DFT results

crystal, space group, system, method, remark, result, expt.
ordered Hf0.5Zr0.5SiO4, I-4m2, -, GLLB-SC, -, CBM effective mass 2.32 m_e, -
Ga2S3, R-3c, -, PET-OMAD-S (machine-learned potential), without LO-TO splitting, highest optical phonon frequency at Γ 360 1/cm, "Ga2S3 (Cc): highest zone-centre phonon 407 cm⁻¹ (powder, Raman scattering)"
ZrTi2B6, R-3m, -, PBEsol, -, G_VRH 252.7 GPa; E_VRH 570.7 GPa; largest normal-mode wavenumber at the simulation cell's Brillouin-zone center 891.8 1/cm; excess enthalpy over a mechanical mixture of P6/mmm TiB2 and P6/mmm ZrB2 43.38 meV/atom; Poisson's ratio (Voigt–Reuss–Hill average) 0.129; longitudinal sound speed in the polycrystalline material 10.73 km s⁻¹, -
2H-SnS2, P-3m1, -, PBE+D3(BJ), -, elastic stiffness coefficient c13 14.49 GPa; elastic stiffness coefficient c33 31.24 GPa; elastic stiffness coefficient c44 11.54 GPa; Poisson's ratio (Voigt–Reuss–Hill average) 0.236, "C33 39 GPa (2H (also labelled 1T), trigonal berndtite, single crystal, 295 K, rho*v_L^2 from time-domain Brillouin scattering velocity)"
ordered Cd0.5Hg0.5S, Cm, -, PET-OMAD-S (machine-learned potential), -, transverse elastic wave velocity in the polycrystal 1.545 km s⁻¹; Debye temperature (elastic) 177.7 K, -
TiSi2C3, P3m1, -, HSE06, -, calculated min. direct gap 2.109 eV, -
zinc-blende CdSe, -, at 3 gigapascals, HSE06, -, calculated min. direct gap 1.360 eV, "CdSe (zincblende, F-43m) at ambient pressure: band gap 1.7 eV (300 K)"
TaGeC2, R3m, -, optB88-vdW, -, density of electronic states g(E) within roughly 0.2 eV on either side of the Fermi level 0.333 states/eV per atom; avg. Fermi velocity vF 4.558 10⁵ m/s, -